Calculated properties

formula & symmetry & system & theory & remark & calculated band gap [eV] & experimental value \\
\hline
scandium tantalate & Pc & +1% isotropic strain within the (010) plane & r2SCAN meta-GGA & - & 3.43 & - \\
Ge3SSeTe & P3m1 & in the Sn3SSeTe lattice & WC & - & 0.86 & - \\
Sc2GaAlO6 & P-6m2 & -2.25% uniaxial strain along [1-100] & B3LYP & - & 5.38 & - \\
YSc2GaN4 & R-3m & on the lattice of YSc2InN4 & HSE06 hybrid DFT & - & 1.57 & - \\
ordered Zr0.5Ti0.5H2 & C2/m & -2% isotropic strain within the (001) plane & DFT (PBEsol) & - & 0.00 & - \\
RbAu3Se2 & P-3m1 & +3.6% biaxial strain in the (0001) plane & LDA+SOC & - & 1.22 & - \\
ordered W0.5Mo0.5N & P3m1 & -1% isotropic strain within the (10-10) plane & revPBE & - & 0.00 & - \\
LuNbP2I2 & Pm & +4.5% isotropic strain within the (100) plane & HSE06@PBE & - & 1.74 & - \\
LaAl2Ge2 & P-3m1 & - & DFT (PBEsol) & - & 0.00 & band gap 0 eV (a metal, no gap) \\
InGaPAs & Pmm2 & - & vdW-DF-cx & doubtful: the gap is so narrow that the bands may be crossed or inverted & 0.02 & - \\
WTi2VSi4 & Pmm2 & -0.75% isotropic strain within the (001) plane & DFT (PBE) & - & 0.00 & - \\
BaNCSCl & P21/m & - & DFT (PBEsol) & - & 4.06 & - \\